Simulation summary

With DFT (PBEsol), we obtain for trigonal LuCuCdAs2 (P3m1) (remark: doubtful: the gap is so narrow that the bands may be crossed or inverted) a theoretical lowest direct band-gap energy E_dir of 0.437 eV.
Calculations on hexagonal MgZrS2 (P63/mmc) (at the lattice parameters of MgZrSe2) with HSE06 hybrid DFT yield a theoretical lowest direct band-gap energy E_dir of 1.208 eV.
Calculations on rhombohedral Pb4HgS5 (R-3m) with DFT (PBEsol) yield a theoretical lowest direct band-gap energy E_dir of 0.421 eV.
With r2SCANh, we obtain for SrCaMg4Al4N8 (P1) (+2.25% biaxial strain in the (001) plane, other dimensions held) a theoretical lowest direct band-gap energy E_dir of 3.507 eV.
Calculations on orthorhombic AuRhGeS4 (Imma) with HSE06 hybrid DFT yield a theoretical lowest direct band-gap energy E_dir of 1.379 eV, an orientationally averaged effective hole mass (harmonic average) of 0.733 m0 and a median photon energy hν for optical transitions of 4.013 eV.
Calculations on tetragonal ordered Ga0.4Sc0.6N (I4/mmm) with SCAN yield a theoretical lowest direct band-gap energy E_dir of 0.844 eV.
Calculations on monoclinic Ag2HgSiS3Te (Cm) with rMS-RPBEl yield a theoretical lowest direct band-gap energy E_dir of 0.681 eV.
With evGW0@r2SCAN, we obtain for LaSc3As4Se4 (Pm) a theoretical lowest direct band-gap energy E_dir of 0.895 eV.
With HSE06 hybrid DFT, we obtain for rhombohedral SrCdSSe (R3m) a theoretical lowest direct band-gap energy E_dir of 2.738 eV and an orientationally averaged effective hole mass (harmonic average) of 0.517 m0.
Calculations on triclinic C6H8B2O4 (P-1) (biaxially strained by +1.2% in the (010) plane) with r2SCAN+D3(BJ) yield a theoretical lowest direct band-gap energy E_dir of 3.572 eV.
Calculations on tetragonal K5AgO2Se (P4/mmm) with WC yield a theoretical lowest direct band-gap energy E_dir of 1.779 eV.
With revM06, we obtain for Cd3S2Se (C2/c) a theoretical lowest direct band-gap energy E_dir of 2.450 eV.
Calculations on hexagonal PF3 (P63mc) (external pressure of 4 GPa) with HSE12 yield a theoretical lowest direct band-gap energy E_dir of 8.098 eV.
Calculations on tetragonal CuScS2 (I-42d) with r2SCAN meta-GGA yield a theoretical lowest direct band-gap energy E_dir of 1.515 eV. In the lab, CuScS2 (P3m1) shows a smallest direct gap of 2.3 eV (optical absorption).
With HSE06 hybrid DFT, we obtain for trigonal ordered Hg0.25Zn0.75S (P3m1) (biaxially strained by -1% in the (0001) plane) a theoretical lowest direct band-gap energy E_dir of 1.851 eV and an orientationally averaged effective hole mass (harmonic average) of 0.541 m0.
Calculations on monoclinic ordered Cu2Hf0.5Zr0.5Se3 (Pm) ([010] axis strained uniaxially by -1.6%) with vdW-DF-cx yield a theoretical lowest direct band-gap energy E_dir of 0.276 eV.
Calculations on trigonal ordered BaAl0.5Ga0.5SnH (P3m1) ([0001] axis strained uniaxially by +2.25%) with PBE0 yield a theoretical lowest direct band-gap energy E_dir of 1.664 eV.
With PBEsol0, we obtain for monoclinic La3AgO6 (P2/m) (at the lattice parameters of La3CuO6) a theoretical lowest direct band-gap energy E_dir of 3.428 eV.
With vdW-DF-C09, we obtain for cubic Rb2SeCl6 (Fm-3m) a theoretical lowest direct band-gap energy E_dir of 2.324 eV.
With GW (G0W0 from r2SCAN), we obtain for orthorhombic GeSiCSn (I212121) ([010] axis strained uniaxially by +2%) a theoretical lowest direct band-gap energy E_dir of 1.350 eV.
Calculations on MgHgSeTe (Pmm2) with HSEsol yield a theoretical lowest direct band-gap energy E_dir of 1.156 eV.
Calculations on hexagonal RbLuS2 (P63/mmc) with r2SCANh yield a theoretical lowest direct band-gap energy E_dir of 4.120 eV.
With evGW0@r2SCAN, we obtain for orthorhombic Bi2Se3 (biaxially strained by +0.75% in the (001) plane) a theoretical lowest direct band-gap energy E_dir of 1.429 eV. Measurements on unstrained Bi2Se3 (quintuple-layer structure, R-3m) find a band gap of 0.3 eV (ARPES).
Calculations on trigonal Sr2MgSe3 (P-3m1) (at the lattice parameters of Sr2MgS3) with HSE06 hybrid DFT yield a theoretical lowest direct band-gap energy E_dir of 3.679 eV, a Voigt–Reuss–Hill shear modulus of 38.63 GPa, a Young's modulus (Voigt–Reuss–Hill average) of 100.2 GPa, a c11 of 125.2 GPa, a c12 of 54.32 GPa and a c13 of 64.82 GPa.